| Formula | Symmetry | System | Method | Remark | Calculated smallest direct gap [eV] | measured |
|---|---|---|---|---|---|---|
| Rb2PdCl3I | Amm2 | - | r²SCAN | - | 1.309 | - |
| CuHg2BS4 | I-4 | (100) surface plane, thickness t = 10.9 Å | HSE06 | - | 1.555 | - |
| ordered Mg0.5Cd0.5Te | Cm | - | PBEsol | - | 1.453 | - |
| Sn2PtS6 | C2/m | 2D form, 1 monolayer | optB86b-vdW | - | 1.932 | - |
| Cd3Zn2Se2Te3 | Imm2 | (100) surface, 4.3 Å film | HSE06 | - | 2.497 | - |
| InBiS2 | C2/m | (010) surface plane, thickness t = 9.3 Å | HISS | - | 0.455 | - |
| K2HfH6 | P-62m | (10-10) surface, 16.3 Å film | WC | - | 3.283 | - |
| K6O2Se | P-31m | - | HISS+SOC | - | 2.511 | - |
| zinc orthosilicate (Zn2SiO4) | I-42m | (100) surface plane, thickness t = 4.7 Å | HSE06 | - | 4.543 | bulk Zn2SiO4 (willemite, R-3): band gap 5.4 eV |
| Sr2HfS4 | Pbam | (100) surface plane, thickness t = 14.6 Å | HSE12s+SOC | - | 2.499 | - |
| InGa2P2Sb | Cm | (010) surface plane, thickness t = 4.1 Å | r2SCAN+D4+SOC | - | 2.003 | - |
| rhombohedral indium sesquioxide | - | (0001) surface plane, thickness t = 4.9 Å | GW (G0W0@r2SCAN) | - | 3.217 | bulk In2O3 (Ia-3): band gap 2.61 eV |
| KRhSe2 | P-3m1 | - | LDA | - | 0.883 | - |
| CaBiS2Cl | C2/m | (100) surface plane, thickness t = 13.2 Å | WC | - | 1.253 | - |
| titanium(IV) selenide (TiSe2) | Fd-3m | (001) surface plane, thickness t = 5.0 Å | optB88-vdW | - | 0.726 | TiSe2 (P-3c1): band gap 0.11 eV (film, 2 layers, 10 K, ARPES) |
| CsYbI3 | Pnma | (001) surface, 12.5 Å film | HSE06 | 4f levels left out | 4.682 | - |